Conduction-band electrons in monoclinic HgCu₂SiSe₃S (Cm) was studied in r²SCAN+SOC (remark: The undoped crystal's own electrons and holes change the coefficient by 10 μV/K or more up to 10¹⁸ per cm³ at 600 K and up to 10¹⁹ at 900 K, and the second set's often at heavier doping and lower temperature too. Those values hang on the gap, and on giving electrons and holes the same relaxation time. r2SCAN usually makes a gap too narrow. HSE06 gives these bands a gap of 1.05 eV), where its highest power factor over relaxation time (300 K) equals 4.8 ×10¹⁰ W/(m K² s), its highest power factor over relaxation time (600 K) equals 16 ×10¹⁰ W/(m K² s) and its highest power factor over relaxation time (900 K) equals 28 ×10¹⁰ W/(m K² s).

trigonal Mg₂EuSb₂ (P3̄m1) (at 300 K) was studied in r²SCAN+rVV10, where its lattice thermal conductivity (a) equals 6.2 W/(m K), its lattice thermal conductivity (b) equals 6.2 W/(m K) and its lattice thermal conductivity (c) equals 6.5 W/(m K). Experimentally, it has a thermal conductivity of 3.7 W/(m K) (polycrystal, 304 K, less the electrons' part).

monoclinic La₃Si₂O₈Cl (C2/c) was studied in DFT-r2SCAN, where its rms displacement at 298 K (La, a) equals 0.079 Å, its rms displacement at 298 K (La, b) equals 0.077 Å, its rms displacement at 298 K (La, c) equals 0.072 Å, its rms displacement at 298 K (Si, a) equals 0.075 Å, its rms displacement at 298 K (Si, b) equals 0.068 Å and its rms displacement at 298 K (Si, c) equals 0.065 Å.

AgGaGeSe4 (I-4) was studied in r²SCAN and r²SCAN+rVV10, where its static permittivity equals 9.9.

wurtzite CoO (P63mc) was studied in DFT-HSE06, where its electronic permittivity equals 4.28, its refractive index equals 2.07, its birefringence equals 0.018, its reflectance below the gap equals 0.121 and its electronic polarisability equals 2.98 Å³ per formula unit. In the lab, CoO (Fm-3m) shows an electronic permittivity of 4.98 (295 K, infrared reflectivity) and a refractive index of 2.3 (at 589 nm).

Within DFT-r2SCAN, monoclinic SnSr₂F₈ (C2/m) (remark: has imaginary modes; without LO-TO splitting) is found to have a top optical phonon of 614 cm-1.

Within r²SCAN+U, monoclinic WCrSr₂O₆ (P2₁/c) (remark: without LO-TO splitting) is found to have a top optical phonon of 848 cm-1.

tetragonal CoSr₃O₅ (I4/mcm) was studied in r²SCAN+U, where its net moment equals 0.00 μB/atom.